| Crystal | Symmetry | System | expt. | Functional | Remark | Result |
|---|---|---|---|---|---|---|
| (0001)-oriented ScHf3 surface | P6_3/mmc | 10.1 Å film | - | rVV10 | doubtful: it includes the strain energy of another functional's geometry | E_surf 1.8 J/m2 |
| Al5As2PSb2 | C2 | - | - | PBE | - | volumetric mass density 3.659 g/cm3; mean nearest-neighbor separation 2.485 angstrom; lattice constant a 13.10 angstrom; b-axis length 5.882 angstrom; c-axis lattice parameter 9.275 angstrom; lattice parameter β (conventional cell) 134.8 ° |
| (100)-oriented ordered Zr0.5Ti0.5O2 surface | Pmn2_1 | 3.9 Å film | - | HSE06 | - | E_vac − E_CBM 2.7 eV |
| Ca2CuAl7 | Cmm2 | - | - | PBE | - | density of electronic states g(E) within roughly 0.4 eV on either side of the Fermi level 0.265 states/eV per atom |
| (010)-oriented PdAuSn8 surface | C222 | 5.9 Å film | - | PBE | - | E_surf 0.3 J/m2 |
| IrPt2PdSi4 | Pm | indium-on-silicon substitution (site 3 of 4), 1 in 16 | - | PBEsol | - | density of electronic states g(E) within roughly 0.4 eV on either side of the Fermi level 0.217 states/eV per atom |
| ZnCd2Hg3S3Te3 | Cm | - | - | LDA | - | V/N 28 Å³ per atom |
| zinc-blende BP | F-43m | (110) surface, 16.0 Å film | - | r2SCAN+D3(BJ) | - | valence band maximum below the vacuum level 5.7 eV |
| Au2BiSn | P-6m2 | - | - | AM05 | - | V/N 24 Å³ per atom |
| (010)-oriented B33 HfNi surface | - | 19.4 Å film | - | PBEsol | - | electron work function 3.9 eV |
| WMoO4Br4 | Pm | nanosheet, 1 layer | - | HSE06@PBE | - | calculated minimum direct band gap 2.295 eV |
| ZrN | I4/mmm | neutral Zr vacancy, under -3% of biaxial strain in the (001) plane, 32-atom cell | - | PBE | - | density of electronic states g(E) within roughly 0.4 eV on either side of the Fermi level 0.311 states/eV per atom |
| (010)-oriented Be3ZnO4 surface | Amm2 | 6.8 Å film | - | PBE | - | calculated Eg 0.5 eV |
| D0a TaNi3 | - | - | a = 4.25, b = 5.114, c = 4.542 Å (diffraction, on the paper's own axes) | PBE | - | lattice constant a 4.251 angstrom; b-axis length 5.114 angstrom; c-axis lattice parameter 4.554 angstrom |
| AgCuIn4 | I422 | (100) surface, 10.2 Å film | - | PBE+D3(BJ) | doubtful: it includes the strain energy of another functional's geometry | E_surf 0.9 J/m2 |
| GaAl3InSb5 | Cm | - | - | PET-OMAD-S (machine-learned potential) | - | heat of formation -0.1 eV per atom |
| W3Mo2 | C2/m | (001) surface, 5.0 Å film | - | PBEsol | - | E_surf 3.7 J/m2 |
| Cu2GeSe3 | Cm | antimony-on-germanium substitution, 1 in 5 | - | PBEsol | - | density of electronic states g(E) within roughly 0.4 eV on either side of the Fermi level 0.228 states/eV per atom |
| GaS | P6_3mc | phosphorus-on-sulfur substitution (site 1 of 4), 1 in 24 | - | r2SCAN+D4 | doubtful | total spin moment per cell 0.122 Bohr magnetons; maximum spin magnetic moment on a single atom 0.033 Bohr magnetons |
| ScTiBiAlO6 | R3 | - | - | SevenNet-0 (machine-learned potential) | - | second-order elastic constant C44 40.60 GPa; highest zone-center phonon frequency of the computed cell 577.8 cm⁻¹ |
| CuAlTe2 | R-3m | neutral aluminum-on-tellurium antisite, 28-atom cell, from the pure elements | - | PBE+D3 | doubtful: it includes the strain energy of another functional's geometry | E_f 1.4 eV |
| omeiite (OsAs2) | Pnnm | iridium-on-osmium substitution, under +0.5% of biaxial strain in the (010) plane, 1 in 8 | undoped OsAs2 (C18, Pnnm): band gap 0.9 eV | PBEsol | - | calculated maximum bandgap in the neighbourhood of the Fermi energy 0.428 eV; calculated energy gap between occupied and unoccupied states 0.000 eV |
| In5P3As2 | R3m | (11-20) surface, 4.2 Å film | - | PBEsol | - | E_surf 0.5 J/m2 |
| Al3In3P4As2 | Cm | - | - | PBE+D3(BJ)+SOC | doubtful: it includes the strain energy of another functional's geometry | heat of formation -0.3 eV per atom |
| (0001)-oriented trigonal Te surface | P3_221 | 10.0 Å film | - | PBEsol | doubtful: it includes the strain energy of another functional's geometry | E_surf 0.4 J/m2 |
| TiPtSi | F-43m | neutral lithium interstitial, 24-atom cell | - | PBE | - | largest displacement of a host atom 0.068 angstrom |
| RbO3Cl | R3m | neutral rubidium-site vacancy, 35-atom cell, from the pure elements | - | SevenNet-0 (machine-learned potential) | - | E_f 3.8 eV |
| CuMnO2 | P-1 | lithium-on-copper substitution, 1 in 8 | - | WC | - | total spin moment per cell 0.000 Bohr magnetons; maximum spin magnetic moment on a single atom 3.425 Bohr magnetons |
| Ta2O5 | Cmmm | neutral tantalum-site vacancy, 28-atom cell | - | PBEsol | doubtful: the moment doesn't fit the electron count, so bands are partly filled on this k-mesh | total spin moment per cell 1.688 Bohr magnetons; maximum spin magnetic moment on a single atom 0.562 Bohr magnetons |
| stannite-type Cu2FeSnSe4 | - | neutral tin-site vacancy, 32-atom cell | - | HSE06 | - | maximum spin magnetic moment on a single atom 3.668 Bohr magnetons |
| EuGe2-type CaSi2 | P-3m1 | - | - | PBE | - | density of electronic states g(E) within roughly 0.2 eV on either side of the Fermi level 0.161 states/eV per atom; mean Fermi velocity ⟨vF⟩ 6.424 10⁵ m/s |
| 2H-CdI2 | - | nanosheet, 2 layers | - | LAK | - | E_vac − E_CBM 3.6 eV |